Computed values

| crystal | symmetry | case | experimental value | theory | volume [Å³/atom] |
|---|---|---|---|---|---|
| orthorhombic Y2Mn2FeCoGe4 | C222, #21 | - | - | DFT (PBEsol) | 16 |
| monoclinic Au2Cu | C2/m, #12 | - | - | DFT (PBEsol) | 15 |
| tetragonal ZrIrRhIn | I-4m2, #119 | - | - | DFT-LDA | 16 |
| monoclinic Ca2NbN3 | C2/c, #15 | - | - | HSEsol | 15 |
| monoclinic Sn4PbGeSi2 | Cm, #8 | under biaxial strain of -1.5% in the (001) plane | - | HSEsol | 28 |
| Ti2MoS5Se | P3m1 | - | - | rVV10 | 20 |
| rutile-type iridium oxide | - | - | volume = 10.68 Å³/atom (diffraction) | DFT (PBEsol) | 11 |
| C54 TiSi2 | Fddd | - | volume = 14.14 Å³/atom (diffraction) | AM05 | 14 |
| Ca4Ag3AuSb4 | Imm2 | - | - | HSE06 hybrid DFT | 26 |
| orthorhombic YScN2 | Pmmn, #59 | - | - | r2SCAN meta-GGA | 13 |
| A15 Zr3Au | - | - | volume = 20.64 Å³/atom (diffraction) | DFT (PBEsol) | 20 |
| trigonal Zn8S7Se | P3m1, #156 | - | - | DFT (PBEsol) | 20 |
| SnBiO2Br | I4mm | - | - | DFT-LDA | 19 |
| cubic SrCaAgP | F-43m, #216 | - | - | PET-OMAD-S (machine-learned potential) | 24 |
| tetragonal AgIn2PSe2 | I-4m2, #119 | under biaxial strain of -1% in the (001) plane | - | r2SCAN meta-GGA | 27 |
| monoclinic sodium ozonide (NaO3) | P21, #4 | +0.5% axial strain in the [001] direction | unstrained NaO3 (Imm2): volume = 13.33 Å³/atom (diffraction) | vdW-DF-C09 | 13 |
| tetragonal Zn3GaO4 | I-42m, #121 | - | - | SG4 | 12 |
| orthorhombic YCoC2 | Amm2, #38 | - | - | r2SCAN meta-GGA | 12 |
| Sc3Rh2In3 | P-62m | - | - | r2SCAN meta-GGA | 20 |
| Sc6In3PN2 | C2/m | - | - | r2SCAN meta-GGA | 19 |
| CdZn4S5 | R3m | - | - | Stillinger-Weber (force field) | 21 |
| orthorhombic manganese phosphide (MnP) | Cmcm, #63 | - | MnP (Pnma): volume = 12.34 Å³/atom (diffraction) | DFT-LDA | 11 |
| cubic Ca6SnS8 | Fm-3m, #225 | - | - | HSE06 hybrid DFT | 24 |
| CaMg3H4N4 | P2 | - | - | AM05 | 10 |
| tetragonal molybdenum monoarsenide (MoAs) | P4/nmm, #129 | - | - | N12 | 15 |
| rhombohedral Li2NaInCl6 | R3, #146 | under biaxial strain of -1.6% in the (10-10) plane | - | r2SCAN+D3(BJ) | 21 |
| rhombohedral GeSi3 | R-3, #148 | under biaxial strain of +0.5% in the (0001) plane | - | r2SCAN meta-GGA | 19 |
| tetragonal Ti6Nb4CoPd | I4/mmm, #139 | - | - | HSE06 hybrid DFT | 16 |
| hexagonal RbIn2TlSe4 | P-6m2, #187 | - | - | SevenNet-0 (machine-learned potential) | 29 |
| cubic Fr2RbBiH6 | Fm-3m, #225 | - | - | PET-MAD-S 1.6 (machine-learned potential) | 24 |
| AgCuCdSnSeS3 | P1 | -3% biaxial strain in the (010) plane | - | DFT-LDA | 22 |
| monoclinic Bi5SbAs3Se3 | Cm, #8 | - | - | DFT (PBEsol) | 26 |